Simulation summary

formula & symmetry & theory & volume per atom [Å³ per atom] & experiment \\
\hline
HfSiO4 & I41/amd & DFT (LDA) & 10.5 & volume 10.73 Å³/atom (diffraction) \\